orthorhombic ordered Ge<sub>0.5</sub>Si<sub>0.5</sub>O<sub>2</sub> (space group Cmmm, orthorhombic), +1.5% shear strain between [001] and [100] by vdW-DF-cx → calculated band gap 2.46 eV
tetragonal AgCa<sub>2</sub>Ba (space group P4/mmm, tetragonal) by LDA → calculated band gap 0.00 eV
tetragonal RhLaAs (space group I4<sub>1</sub>md, tetragonal) by r2SCAN+SOC → calculated band gap 0.00 eV
tetragonal AlCuNb<sub>4</sub> (space group I422, tetragonal) by r2SCAN-L → calculated band gap 0.00 eV
orthorhombic GaPtYSr (space group Amm2, orthorhombic), on the lattice of CaYPtGa by HSE06 → calculated band gap 0.00 eV
RbZn2BO3Cl2 (space group R32), at 6 GPa by LMBJ → calculated band gap 6.70 eV; vs experiment: RbZn2BO3Cl2 (R32) at ambient pressure: optical gap = 6.25 eV (UV absorption edge)
tetragonal Pt<sub>3</sub>ScMg<sub>2</sub> (space group P4/mmm, tetragonal) by HSE12 → calculated band gap 0.00 eV
monoclinic ordered Si<sub>1.5</sub>Ge<sub>0.5</sub>C<sub>3</sub> (space group Cm, monoclinic), +0.75% biaxial strain in the (100) plane by RS-DDH → calculated band gap 1.33 eV
Zr4NiSn (space group I422) by LDA → calculated band gap 0.00 eV
cubic InCo<sub>2</sub>Ta (space group Fm-3m, cubic), on the lattice of TaRu2In by HSE06 → calculated band gap 0.00 eV
hexagonal BaFCl (space group P-6m2, hexagonal) by HSE06 → calculated band gap 6.26 eV
cubic Sn<sub>7</sub>C (space group P-43m, cubic) by HSEsol → calculated band gap 0.00 eV
tetragonal BiNbHf<sub>2</sub> (space group P4/mmm, tetragonal) by HSE06 → calculated band gap 0.00 eV
cubic BAs, +2% uniaxial strain along [001] by WC → calculated band gap 0.93 eV; vs experiment: unstrained BAs (cubic, F-43m): band gap = 1.81 eV
HfZrRu2Sb2 (space group P-4m2), +1.2% uniaxial strain along [110] by r2SCAN → calculated band gap 0.00 eV
chalcopyrite MgSiP<sub>2</sub>, +3% uniaxial strain along [100], other dimensions held by r2SCAN → calculated band gap 1.62 eV; vs experiment: unstrained MgSiP2 (chalcopyrite, I-42d): band gap = 2.03 eV